Crystal, Space group, Case, Theory, Remark, Result, observed
In2GaAlAs4 (indium gallium aluminum arsenide), "P3m1, No. 156", -, PET-OMat-S (machine-learned potential), -, compression modulus 54 GPa, -
Ge3C, "P-3m1, No. 164", -, GFN1-xTB (tight binding), without LO-TO splitting, highest Γ-point phonon frequency 674 1/cm, -
ordered Sn1.5Si1.5N4, "C2, No. 5", -, SevenNet-0 (machine-learned potential), -, isotropic shear modulus μ (Hill approximation) 64.79 GPa; VRH Young's modulus 170.4 GPa; polycrystalline Poisson's ratio ν (Hill average) 0.315; calculated Vickers hardness (empirical relation) 9.784 GPa; polycrystalline longitudinal sound velocity 6.765 km s⁻¹; shear sound speed (polycrystalline) 3.517 km s⁻¹, -
MnP-type palladium monogermanide, "Pnma, No. 62", biaxially strained by -2% in the (010) plane, DFT (PBEsol), -, average volume per atom 16 Å³/atom, unstrained PdGe (Pnma): volume = 15.75 Å³/atom (diffraction)